orthorhombic MgSiO3 (magnesium metasilicate) in Ibam | GW (G₀W₀@r2SCAN) | calculated bandgap: 7.38 eV [experiment: MgSiO3 (enstatite, Pbca): band gap 8.8 eV (300 K, normal-incidence specular reflectance)]
monoclinic Hf3Ca2O8 in C2/m | hybrid DFT (HSE06) | calculated bandgap: 5.82 eV
hexagonal InCuZr in P63/mmc, same cell size and shape as ZrAuIn | HISS | calculated bandgap: 0.00 eV
ZrSn3S5Se3 in R3m | HSE12s | calculated bandgap: 1.08 eV
trigonal AcLi2NaP2 in P-3m1, biaxial ε∥ = -1.5%, (0001) plane | DFT (r2SCAN) | calculated bandgap: 1.19 eV
NbAuB in P-62m | HISS | calculated bandgap: 0.00 eV
monoclinic LaNbO4 (lanthanum orthoniobate) in P2/c, same cell size and shape as LuNbO4 | hybrid DFT (HSE06) | calculated bandgap: 5.17 eV [experiment: LaNbO4 (C2/c): optical gap 4.35 eV (from a fit that allows for excitons, at an unstated temperature, by diffuse reflectance, on a powder)]
tetragonal BiLaO4 in I41/a | DFT (LDA) | calculated bandgap: 0.97 eV
In2Ga3P2As3 in Imm2, +2% biaxial strain in the (001) plane | SCAN | calculated bandgap: 0.44 eV
monoclinic Au2CaBaAsP in C2/m | hybrid DFT (HSE06) | calculated bandgap: 0.00 eV
tetragonal ordered Ba0.5Sr0.5O in P4/mmm | MS-B86bl | calculated bandgap: 2.62 eV
cubic SnSc3O in Pm-3m | DFT (PBEsol) | calculated bandgap: 0.00 eV
LaGeTaO6 in P-31c | DD-r2SCANH | calculated bandgap: 6.34 eV
monoclinic ordered Hf0.5Zr0.5S2 in C2/m, uniaxial strain ε = -1.5% along [010] | HSE12s | calculated bandgap: 1.57 eV
orthorhombic Sn2Zn4AuCuLa2 in Amm2 | hybrid DFT (HSE06) | calculated bandgap: 0.00 eV
trigonal GaIn2Sc3N6 in P3m1 | HISS | calculated bandgap: 3.02 eV
tetragonal Zn3SSe2 in I-4m2, ε_biax = +2.4% in the (001) plane, all other strains zero | B3LYP | calculated bandgap: 2.65 eV
hexagonal Fe2CuAgO4 in P-6m2 | hybrid DFT (HSE06) (remark: doubtful: the run may have ended in a false, metastable or unconverged electronic or spin state) | calculated bandgap: 2.28 eV
CrB-type vanadium monoboride in Cmcm, under uniaxial strain of -2.4% in the [010] direction, other dimensions fixed | HISS | calculated bandgap: 0.00 eV [experiment: unstrained VB (Cmcm): band gap 0 eV (metallic, no gap)]
cubic Co2TiGe in Fm-3m, biaxial ε∥ = +1%, (110) plane | SCAN | calculated bandgap: 0.00 eV
trigonal PbZr2Ba3O9 in P-3m1, biaxial ε∥ = -2.25%, (0001) plane | hybrid DFT (HSE06) | calculated bandgap: 4.69 eV
monoclinic PtSrBaO3 in C2/m | hybrid DFT (HSE06) | calculated bandgap: 2.12 eV
Ta2MoIr in P4/mmm | hybrid DFT (HSE06) | calculated bandgap: 0.00 eV
γ′-trinickel aluminide, ε_biax = +3.6% in the (110) plane, all other strains zero | HISS | calculated bandgap: 0.00 eV [experiment: unstrained Ni3Al (Cu3Au type, Pm-3m): band gap 0 eV (a metal, no gap)]
trigonal Ca2SrSe3 in P-3m1 | DD-RSH-CAM | calculated bandgap: 3.51 eV
tetragonal BeH2 (beryllium dihydride) in I-42d | hybrid DFT (HSE06) | calculated bandgap: 5.85 eV
rhombohedral AlGa3PAs3 in R3m, biaxial ε∥ = -2.4%, (11-20) plane | hybrid DFT (HSE06) | calculated bandgap: 1.67 eV
monoclinic SnSi6C in Cm | hybrid DFT (HSE06) | calculated bandgap: 0.00 eV
InAl4SbAs4 in Imm2 | DFT (r2SCAN) | calculated bandgap: 1.35 eV
CaMg2PAs in Cm | hybrid DFT (HSE06) | calculated bandgap: 2.01 eV
pyrite-type platinum(IV) oxide | HISS | calculated bandgap: 2.46 eV [experiment: PtO2 (P-3m1): band gap 1.3 eV (film, optical)]
monoclinic ScAlO3 (scandium orthoaluminate) in P21/m, biaxial ε∥ = -1.5%, (100) plane | SCAN0 | calculated bandgap: 7.89 eV